Simulation summary

MoO2, (100) film, about 9 Å thick; PBEsol; lattice constant a: 3.163 Å; lattice constant b: 4.620 Å; mean distance to the nearest neighbour: 1.939 Å; height between the outermost atoms: 8.871 Å
Hf$_{3}$InN$_{4}$ (space group Pm$\bar{3}$m); PBEsol; lattice constant a: 4.561 Å
W$_{3}$Ge$_{2}$Si$_{4}$ (space group C2/m), antimony on the silicon site (next to 2 Ge, 3 Si and 5 W), 1 in every 12 substituted; PBE; lattice constant a: 8.728 Å; lattice constant b: 3.294 Å; lattice constant c: 9.897 Å; mean distance from the doped site to its 10 nearest neighbours: 2.758 Å; change in volume per atom: 2.700 %
Ta$_{2}$Nb$_{3}$N$_{5}$ (space group Amm2), carbon on the nitrogen site (site 1 of 3), 10% C substitution; PBE; lattice constant a: 2.884 Å; lattice constant b: 14.82 Å; lattice constant c: 5.141 Å; mean distance from the doped site to its 6 nearest neighbours: 2.234 Å; change in volume per atom: 0.448 %
TiWN2 (space group P-6m2), C substituting for N, 12.5% C; PBEsol; lattice constant a: 2.855 Å; lattice constant c: 5.574 Å; mean distance from the doped site to its 6 nearest neighbours: 2.156 Å; change in volume per atom: 0.707 %
Pb$_{3}$HgSeTe$_{3}$ (space group Amm2); PBEsol; lattice constant a: 4.532 Å; lattice constant b: 12.12 Å; lattice constant c: 9.268 Å; density: 8.377 g/cm³; mean distance to the nearest neighbour: 2.900 Å; shortest distance between two atoms: 2.889 Å
ThCr2Si2-type BaCo$_{2}$As$_{2}$; PBE; lattice constant a: 3.989 Å; lattice constant c: 12.58 Å; density: 6.720 g/cm³; mean distance to the nearest neighbour: 2.550 Å; shortest distance between two atoms: 2.331 Å; vs measured: a = 3.954, c = 12.652 Å (powder X-ray diffraction)
Hf4ZrN5 (space group Immm); r2SCAN; lattice constant a: 3.199 Å; lattice constant b: 4.527 Å; lattice constant c: 16.02 Å; density: 12.53 g/cm³; mean distance to the nearest neighbour: 2.244 Å; shortest distance between two atoms: 2.221 Å
Au$_{3}$Cu$_{3}$Sn$_{2}$ (space group Amm2); PBEsol; lattice constant a: 4.401 Å; lattice constant b: 6.091 Å; lattice constant c: 9.861 Å
chalcopyrite MgSnAs2 (space group I-42d); r2SCAN; lattice constant a: 6.124 Å; lattice constant c: 11.80 Å
laitakarite (Bi$_{4}$Se$_{3}$), bromine on the selenium site (6-fold site), biaxial ε$_{∥}$ = +0.8% on (0001), doping level 1/12; PBE+D3(BJ); lattice constant a: 4.310 Å; lattice constant c: 39.26 Å; mean distance from the doped site to its 6 nearest neighbours: 3.189 Å; change in volume per atom: 0.433 %
wurtzite CdS (space group P6$_{3}$mc); PBE; lattice constant a: 4.189 Å; lattice constant c: 6.817 Å; vs measured: a = 4.14 Å